Simulation summary

| Compound | Symmetry | Case | Method | Calculated bandgap energy [eV] | measured |
|---|---|---|---|---|---|
| CdInAlTe4 | No. 82 | - | GW (G₀W₀@r2SCAN) | 2.45 | - |
| NaI | No. 166 | - | DD-RSH-CAM with spin-orbit coupling | 5.78 | NaI (Fm-3m): band gap 5.9 eV (300 K, Tl-activated scintillator) |
| GaAlSb2 | R3m | start: r²SCAN | GW (G₀W₀@r2SCAN) | 1.20 | - |
| ZnSnSe2 | No. 160 | - | r2SCAN+rVV10 | 0.55 | - |
| Ag2Se | No. 57 | - | HSE06 | 1.89 | Ag2Se (P212121): band gap 0.2 eV (polycrystal) |
| RbBF4 | No. 141 | - | r2SCAN+rVV10 | 8.43 | - |
| costibite (CoSbS) | - | - | HSE06 | 0.61 | CoSbS (Pbca): band gap 0.62 eV (single crystal, 10 K, absorption edge in optical conductivity) |
| K2CoTlH6 | No. 225 | - | GGA-PBE | 1.29 | - |
| ZnAs2 | I41/amd | - | r2SCAN+rVV10 | 0.00 | ZnAs2 (P21/c): band gap 1.05 eV (a direct gap, at an unstated temperature, from exciton absorption spectra) |
| Li2ZnCl4 | No. 31 | - | DD-r2SCANH with spin-orbit coupling | 8.48 | - |
| K2TlAsS3 | No. 198 | - | G0W0 with spin-orbit coupling | 3.60 | - |
| La2Th3Si3C | No. 193 | - | r2SCAN+rVV10 | 0.00 | - |